First-principles data

[r2SCAN] ScInGa2O6 (No. 164) (remark: doubtful: it includes the strain energy of another functional's geometry): formation energy from the elements = -2.49 eV/atom
[PBE0@PBE] AgAlS2 (No. 156), +2% uniaxial deformation along [1-100], cell otherwise fixed: calculated E_g (direct) = 3.673 eV; vs observed: unstrained AgAlS2 (I-42d): band gap 3.13 eV (single crystal, room-temperature gap)
[PBE+D3(BJ)] HfTiI8 (P2), +1% uniaxial strain along [100]: maximum first-shell bond length around titanium = 2.950 Å, strain averaged over the two transverse directions = -0.217 %
[rigid-ion Morse (force field)] MgZn4O5 (Cm), +1% biaxial strain in the (100) plane: strain-induced change in total energy = 1.248 meV atom⁻¹, mean biaxial stress (tension positive) = 1.710 GPa
[LAK] CuSbSe2 (No. 160): average DOS within approximately ±0.2 eV of the Fermi level = 0.306 states/eV per atom, average electron speed at the Fermi level = 3.233 10⁵ m/s
[PBE] Hg3SeTe2 (No. 156) (remark: doubtful): elastic stiffness constant C13 = 23.21 GPa, elastic stiffness constant C33 = 63.01 GPa, elastic stiffness constant C44 = 11.32 GPa
[EAM (force field)] AgCuAl2 (Pmm2), +4.5% uniaxial strain along [001] (remark: doubtful: it relaxed to a cell whose proportions differ from the given one's by over 8%): strain-induced change in total energy = 10.12 meV atom⁻¹, uniaxial stress (tension positive) = 4.301 GPa
[PBEsol] TaNb3O8 (No. 12): formation energy from the elements = -2.63 eV/atom
[PBEsol] YGaAlN3 (No. 44): calculated VBM–CBM gap = 1.32 eV
[MACE-MPA-0+D3(BJ) (machine-learned potential)] Ba2GdSbO6 (No. 225): isotropic aggregate V_P = 5.696 km/s, speed of sound (shear waves, polycrystal) = 3.261 km/s, elastic-constant Debye temperature T_D = 433.2 K
[PBE+D3(BJ)] In3GaSe2S2 (No. 156): elastic stiffness constant C13 = 12.52 GPa, elastic stiffness constant C33 = 35.20 GPa, elastic stiffness constant C44 = 10.19 GPa
[PET-OMat-S (machine-learned potential)] La2MoO6 (No. 162): atomic volume = 14.9 Å³ per atom; vs observed: La2MoO6 (I-42m): volume 14.85 Å³/atom (diffraction)